Computed values

Formula; Space group; System; experiment; Method; Remark; Result
B₂NAs; -; isolated sheet; -; r2SCAN; -; lowest optical phonon at the zone centre (negative if imaginary) 170.5 cm⁻¹
cubic PdZrCa₂O₆; Fm3̄m, No. 225; -; -; PBEsol+DMFT; -; "largest lasting moment of a d shell in the paramagnet 0.000 μB; largest instantaneous moment of a d shell 1.087 μB"
tetragonal InNa₂BS₄; I4̄, No. 82; -; -; PET-OMAD-S (machine-learned potential); -; "elastic constant C44 22.89 GPa; Poisson's ratio (Hill average) 0.356; longitudinal speed of sound in a polycrystal 4.393 km/s; transverse speed of sound in a polycrystal 2.077 km/s; elastic Debye temperature 251.4 K"
beta-Al2TiO5; Cmcm; -; -; HSE06; -; volume 10.1 Å³ per atom
tetragonal ZrSrBaS₄; I4mm, No. 107; -; -; r2SCAN; doubtful; mean electron effective mass 0.28 electron masses
W2CoRh; P1; -; -; r2SCAN; -; volume 13.8 Å³ per atom
trigonal AlGa₃Se₃S; P3m1, No. 156; at 4.5 gigapascals; -; r²SCAN+D3(BJ); -; "onset of strong absorption (10 per μm) 3.180 eV; reflectance at 589 nm 25.39 %; refractive index at 589 nm 3.031; extinction coefficient at 589 nm 0.038; refractive index at 193 nm 2.108; extinction coefficient at 193 nm 2.439"
kesterite SnZnCu₂Se₄; -; [100]–[001] shear strain: +4.5%; unstrained SnZnCu2Se4 (tetragonal (kesterite or stannite), I-4): band gap = 0.95 eV (300 K, spectroscopic ellipsometry); HSE06; -; calculated band gap 0.70 eV
tetragonal ZnCu₂CrN; P4/mmm, No. 123; -1.5% equibiaxial strain in (001); -; LDA; -; "density of states within about 0.2 eV of the Fermi level 0.511 states/eV per atom; spin polarisation near the Fermi level 24.54 %; largest spin moment on one atom 0.844 μB; magnetocrystalline anisotropy (positive for an easy axis) -0.008 meV/atom; magnetocrystalline anisotropy per volume (positive for an easy axis) -0.126 MJ/m³; orbital moment of the most magnetic element -0.003 μB"
Na3AsS4; Pmn21; -; -; PET-MAD-S 1.6 (machine-learned potential); -; "shear modulus (Hill average) 5.44 GPa; Young's modulus (Hill average) 15.23 GPa; Poisson's ratio (Hill average) 0.401; longitudinal speed of sound in a polycrystal 3.957 km/s; transverse speed of sound in a polycrystal 1.612 km/s; elastic Debye temperature 181.1 K"
Heusler SnCo₂V; -; -; -; PBEsol; -; "density of states within about 0.2 eV of the Fermi level 1.158 states/eV per atom; mean Fermi velocity 1.510 10⁵ m/s; spin polarisation near the Fermi level 50.39 %; shear modulus (Hill average) 71.95 GPa; Young's modulus (Hill average) 192.5 GPa; elastic constant C11 251.7 GPa"
orthorhombic V₂Mg₃O₈; Cmce, No. 64; -; a = 6.061, b = 11.44, c = 8.312 Å (powder XRD, on the paper's own axes), density = 3.473 g/cm³ (orthorhombic, calculated from X-ray cell); r2SCAN; -; "lattice constant a 6.022 Å; lattice constant b 11.44 Å; lattice constant c 8.286 Å; density 3.525 g/cm³; mean distance to the nearest neighbour 1.791 Å"
tetragonal Mo₅W₄Al; P4/mmm, No. 123; -; -; LDA; -; density of states within about 0.2 eV of the Fermi level 0.716 states/eV per atom
HfTiBr6; P-31m; +4.5% biaxial strain in the (11-20) plane; -; r²SCAN+D3(BJ); doubtful: the cells may be in different spin or electronic states, so their differences needn't come from the stated change; "largest spin moment on one atom 1.438 μB; energy relative to the unstrained cell -10.58 meV/atom"
cubic ordered V₃Sn₀.₅Ge₀.₅; Pm3̄, No. 200; -; -; r2SCAN; doubtful: the cells may be in different spin or electronic states, so their differences needn't come from the stated change; "density of states within about 0.2 eV of the Fermi level 1.468 states/eV per atom; shear modulus (Hill average) 11.55 GPa; Young's modulus (Hill average) 33.93 GPa; elastic constant C11 198.2 GPa; elastic constant C12 176.2 GPa; elastic constant C44 11.92 GPa"
LaCo; P63/mmc; -0.5% biaxial strain in the (0001) plane; -; MACE-MPA-0 (machine-learned potential); -; "energy relative to the unstrained cell 0.401 meV/atom; mean in-plane stress, positive in tension -0.568 GPa"
tetragonal FeMoV; P4/nmm, No. 129; lattice parameters set to VCrFe values; -; PBEsol; -; net magnetic moment 0.44 μB per atom
trigonal PdCr₂S₆; P3̄1m, No. 162; at 2 gigapascals; -; MS-B86bl; -; "density of states within about 0.2 eV of the Fermi level 0.479 states/eV per atom; spin polarisation near the Fermi level 57.81 %; largest spin moment on one atom 2.643 μB"
rhombohedral MoVF₆; R3̄, No. 148; -; -; PBEsol; -; volume 13.2 Å³ per atom
delafossite GaCuO₂; -; ε_[112̄0] = +1.5%, uniaxial; -; r2SCAN; -; mean electron effective mass 0.48 electron masses
orthorhombic CuPdRhZr; Pmmm, No. 47; -; -; OFR2; -; formation energy -0.63 eV per atom
ε-Co; P4₁32, No. 213; -1.2% equibiaxial strain in (001); -; EAM (force field); -; "energy relative to the unstrained cell 2.321 meV/atom; mean in-plane stress, positive in tension -2.765 GPa"
CaTiSiGeO7; P1; on the lattice of CaZrSiGeO7; -; TPSS; -; calculated smallest direct gap 2.911 eV
cubic GaCr₆Ge; Pm3̄, No. 200; +2.4% equibiaxial strain in (001); -; r2SCAN; -; "density 7.798 g/cm³; shortest distance from Ge to its first shell of neighbours 2.532 Å; longest distance from Ge to its first shell of neighbours 2.586 Å; strain normal to the (001) plane -1.495 %"